| crystal | space group | case | theory | result | measured |
|---|---|---|---|---|---|
| V3Ag2S6Te | #189 | Cu at the Ag position, substitution level 1/6 | DFT (LDA) | density of states within about 0.4 eV of the Fermi level 0.457 states/eV per atom | - |
| CuCeOTe | #129 | - | DFT (r2SCAN) | volume 19.9 Å³ per atom | - |
| FeRbCs2F6 | #225 | neutral interstitial Rb, 30-atom simulation cell | DFT-PBEsol | calculated widest gap near the Fermi level 1.511 eV; calculated gap between filled and empty levels 0.000 eV | - |
| CuGe3As4 | #31 | (010) slab, 13.3 Å thick film | DFT-PBEsol | surface energy 0.56 J/m² | - |
| Nb5Ru6Pt | Immm | - | OFR2 | density of states within about 0.4 eV of the Fermi level 0.740 states/eV per atom | - |
| rutile GeO2 | P42/mnm | - | hybrid DFT (HSE06) | median energy of the optical transitions 12.83 eV | - |
| Zn2Al7 | P-31m | Cd substituting for Zn, 1 in 6 | DFT (r2SCAN) | lattice constant a 4.891 Å; lattice constant c 6.960 Å; mean distance from the doped site to its 12 nearest neighbours 2.871 Å; change in volume per atom 1.908 % | - |
| rhombohedral CuScO2 | - | Nb at the Sc position, substitution level 1/7 | hybrid DFT (HSE06) | calculated widest gap near the Fermi level 1.799 eV; calculated gap between filled and empty levels 1.258 eV | undoped CuScO2 (3-layer polytype, R-3m): optical gap = 3.88 eV (powder, UV-vis absorption spectra) |